{"compound": "Heusler TiAlCo₂", "space_group": "Fm3̄m, no. 225", "method": "DFT-PBE", "remark": "doubtful", "near-Fermi-level density of states (DOS, window half-width ≈ 0.4 eV) [states/eV per atom]": 0.784, "highest spin moment of any atom [Bohr magnetons]": 0.000, "Drude plasma energy ħω_p averaged over directions [eV]": 3.557, "ρ0λ averaged over transport directions [10⁻¹⁶ Ω m²]": 9.578, "mixing energy relative to TiCo and AlCo in the Pm3̄m structure [meV atom⁻¹]": -116.4, "spin polarisation in the vicinity of the Fermi level [%]": 54.84, "experiment": "ordered moment 0.35 μB (for Co)"}